Relaxed structures from a DFT study of SiGe (F-43m) with S on 1.56% of the Ge sites (3.7×10²⁰ cm⁻³); ordered alloy, periodic array of neutral dopants, at the undoped r2SCAN lattice

They can include metastable forms, forms that only their symmetry keeps from distorting, and reference structures, such as a clean host or a free molecule. Many lattices were held, and may come from another functional.

A doped cell (63 Ge, 1 S and 64 Si atoms), relaxed in r2SCAN on the undoped crystal's lattice:
128
Lattice="0 11.0936 11.0936 11.0936 0 11.0936 11.0936 11.0936 0" pbc="T T T"
S 0 0 0
Ge 5.547 5.547 0
Si 1.428 1.428 1.428
Si 4.156 4.156 1.389
Si 6.938 6.938 1.389
Si 9.666 9.666 1.428
Ge 5.545 2.772 2.772
Ge 2.772 5.545 2.772
Ge 8.322 5.548 2.772
Ge 5.548 8.322 2.772
Si 4.156 1.389 4.156
Si 1.389 4.156 4.156
Si 6.934 4.16 4.16
Si 4.16 6.934 4.16
Si 9.704 6.938 4.156
Si 6.938 9.704 4.156
Si 12.482 9.705 4.166
Si 9.705 12.482 4.166
Ge 5.547 0 5.547
Ge 2.772 2.772 5.545
Ge 8.322 2.772 5.548
Ge 0 5.547 5.547
Ge 5.547 5.547 5.547
Ge 11.094 5.547 5.547
Ge 2.772 8.322 5.548
Ge 8.322 8.322 5.545
Ge 13.869 8.318 5.549
Ge 5.547 11.094 5.547
Ge 11.094 11.094 5.549
Ge 8.318 13.869 5.549
Si 6.938 1.389 6.938
Si 4.16 4.16 6.934
Si 9.704 4.156 6.938
Si 1.389 6.938 6.938
Si 6.934 6.934 6.934
Si 12.479 6.934 6.934
Si 4.156 9.704 6.938
Si 9.707 9.707 6.935
Si 15.254 9.708 6.934
Si 6.934 12.479 6.934
Si 12.481 12.481 6.935
Si 9.708 15.254 6.934
Ge 5.548 2.772 8.322
Ge 2.772 5.548 8.322
Ge 8.322 5.545 8.322
Ge 13.869 5.549 8.318
Ge 5.545 8.322 8.322
Ge 11.095 8.32 8.32
Ge 16.638 8.318 8.318
Ge 8.32 11.095 8.32
Ge 13.867 11.092 8.32
Ge 5.549 13.869 8.318
Ge 11.092 13.867 8.32
Ge 8.318 16.638 8.318
Si 9.666 1.428 9.666
Si 6.938 4.156 9.704
Si 12.482 4.166 9.705
Si 4.156 6.938 9.704
Si 9.707 6.935 9.707
Si 15.254 6.934 9.708
Si 1.428 9.666 9.666
Si 6.935 9.707 9.707
Si 12.48 9.707 9.707
Si 18.021 9.705 9.705
Si 4.166 12.482 9.705
Si 9.707 12.48 9.707
Si 15.252 12.481 9.707
Si 6.934 15.254 9.708
Si 12.481 15.252 9.707
Si 9.705 18.021 9.705
Ge 5.547 5.547 11.094
Ge 11.094 5.549 11.094
Ge 8.32 8.32 11.095
Ge 13.867 8.32 11.092
Ge 5.549 11.094 11.094
Ge 11.094 11.094 11.094
Ge 16.639 11.094 11.094
Ge 8.32 13.867 11.092
Ge 13.867 13.867 11.095
Ge 19.414 13.867 11.106
Ge 11.094 16.639 11.094
Ge 13.867 19.414 11.106
Si 9.705 4.166 12.482
Si 6.934 6.934 12.479
Si 12.481 6.935 12.481
Si 4.166 9.705 12.482
Si 9.707 9.707 12.48
Si 15.252 9.707 12.481
Si 6.935 12.481 12.481
Si 12.48 12.48 12.48
Si 18.021 12.482 12.482
Si 9.707 15.252 12.481
Si 15.254 15.254 12.479
Si 12.482 18.021 12.482
Ge 8.318 5.549 13.869
Ge 5.549 8.318 13.869
Ge 11.092 8.32 13.867
Ge 8.32 11.092 13.867
Ge 13.867 11.095 13.867
Ge 19.414 11.106 13.867
Ge 11.095 13.867 13.867
Ge 16.638 13.869 13.869
Ge 22.175 13.867 13.867
Ge 13.869 16.638 13.869
Ge 11.106 19.414 13.867
Ge 13.867 22.175 13.867
Si 9.708 6.934 15.254
Si 6.934 9.708 15.254
Si 12.481 9.707 15.252
Si 9.707 12.481 15.252
Si 15.254 12.479 15.254
Si 12.479 15.254 15.254
Si 18.027 15.254 15.254
Si 15.254 18.027 15.254
Ge 8.318 8.318 16.638
Ge 11.094 11.094 16.639
Ge 13.869 13.869 16.638
Ge 16.64 16.64 16.64
Si 9.705 9.705 18.021
Si 12.482 12.482 18.021
Si 15.254 15.254 18.027
Si 18.027 18.027 18.027
Ge 13.867 11.106 19.414
Ge 11.106 13.867 19.414
Ge 22.175 19.414 19.414
Ge 19.414 22.175 19.414
Ge 13.867 13.867 22.175
Ge 19.414 19.414 22.175

A doped cell (63 Ge, 1 S and 64 Si atoms, net moment 0.6 μB), relaxed in r2SCAN on the undoped crystal's lattice:
128
Lattice="0 11.0936 11.0936 11.0936 0 11.0936 11.0936 11.0936 0" pbc="T T T"
Ge 5.538 5.538 0.001
Ge 8.292 8.292 0.009
Si 1.431 1.431 1.352
Si 4.158 4.158 1.392
Si 6.916 6.916 1.395
Si 9.582 9.582 1.512
Ge 8.316 5.542 2.778
Ge 5.542 8.316 2.778
Ge 11.085 8.292 2.802
Ge 8.292 11.085 2.802
Si 4.145 1.385 4.148
Si 1.385 4.145 4.148
Si 6.929 4.153 4.164
Si 4.153 6.929 4.164
Si 9.699 6.916 4.178
Si 6.916 9.699 4.178
Si 12.469 9.702 4.158
Si 9.702 12.469 4.158
Ge 5.547 0 5.547
Ge 0 5.547 5.547
Ge 5.545 5.545 5.549
Ge 13.868 8.325 5.543
Ge 11.092 11.092 5.548
Ge 8.325 13.868 5.543
Ge 13.864 13.864 5.545
Ge 11.093 5.538 5.556
Ge 8.316 8.316 5.552
Ge 5.538 11.093 5.556
Si 6.946 1.385 6.949
Si 4.159 4.159 6.935
Si 9.702 4.158 6.935
Si 1.385 6.946 6.949
Si 6.929 6.929 6.941
Si 12.479 6.938 6.927
Si 4.158 9.702 6.935
Si 9.704 9.704 6.934
Si 15.254 9.708 6.933
Si 6.938 12.479 6.927
Si 12.479 12.479 6.934
Si 9.708 15.254 6.933
Ge 8.321 5.543 8.325
Ge 5.543 8.321 8.325
Ge 11.095 8.321 8.319
Ge 16.645 8.325 8.319
Ge 8.321 11.095 8.319
Ge 13.867 11.093 8.32
Ge 11.093 13.867 8.32
Ge 16.642 13.864 8.324
Ge 8.325 16.645 8.319
Ge 13.864 16.642 8.324
Si 9.742 1.431 9.663
Si 6.946 4.145 9.709
Si 12.492 4.184 9.695
Si 4.145 6.946 9.709
Si 9.707 6.936 9.705
Si 15.26 6.938 9.708
Si 1.431 9.742 9.663
Si 6.936 9.707 9.705
Si 12.48 9.707 9.707
Si 18.029 9.702 9.718
Si 4.184 12.492 9.695
Si 9.707 12.48 9.707
Si 15.253 12.479 9.708
Si 6.938 15.26 9.708
Si 12.479 15.253 9.708
Si 9.702 18.029 9.718
Ge 5.547 5.547 11.094
Ge 11.096 5.552 11.091
Ge 8.321 8.321 11.094
Ge 13.868 8.321 11.092
Ge 5.552 11.096 11.091
Ge 11.094 11.094 11.093
Ge 16.639 11.092 11.095
Ge 19.437 13.846 11.109
Ge 8.321 13.868 11.092
Ge 13.867 13.867 11.094
Ge 11.092 16.639 11.095
Ge 13.846 19.437 11.109
Si 9.709 4.168 12.478
Si 6.934 6.934 12.479
Si 12.482 6.936 12.48
Si 4.168 9.709 12.478
Si 9.707 9.707 12.48
Si 15.253 9.704 12.483
Si 6.936 12.482 12.48
Si 12.48 12.48 12.48
Si 18.029 12.469 12.485
Si 9.704 15.253 12.483
Si 15.254 15.254 12.479
Si 12.469 18.029 12.485
Ge 22.172 13.846 13.844
Ge 13.846 22.172 13.844
Ge 8.32 5.55 13.867
Ge 13.862 5.543 13.866
Ge 5.55 8.32 13.867
Ge 11.093 8.321 13.866
Ge 8.321 11.093 13.866
Ge 13.868 11.095 13.866
Ge 5.543 13.862 13.866
Ge 11.095 13.868 13.866
Ge 16.645 13.868 13.862
Ge 13.868 16.645 13.862
Si 15.26 12.479 15.249
Si 12.479 15.26 15.249
Si 9.709 6.934 15.253
Si 6.934 9.709 15.253
Si 12.482 9.707 15.251
Si 9.707 12.482 15.251
Si 18.03 15.253 15.251
Si 15.253 18.03 15.251
Ge 8.32 8.32 16.638
Ge 13.862 8.321 16.644
Ge 11.096 11.096 16.635
Ge 8.321 13.862 16.644
Ge 13.879 13.879 16.623
Ge 16.644 16.644 16.637
Si 9.709 9.709 18.019
Si 12.492 12.492 18.003
Si 15.259 15.259 18.022
Si 18.03 18.03 18.027
Ge 13.892 11.127 19.389
Ge 11.127 13.892 19.389
Ge 16.658 13.879 19.402
Ge 13.879 16.658 19.402
Ge 22.172 19.437 19.435
Ge 19.437 22.172 19.435
S 11.248 11.248 22.033
Ge 13.892 13.892 22.154
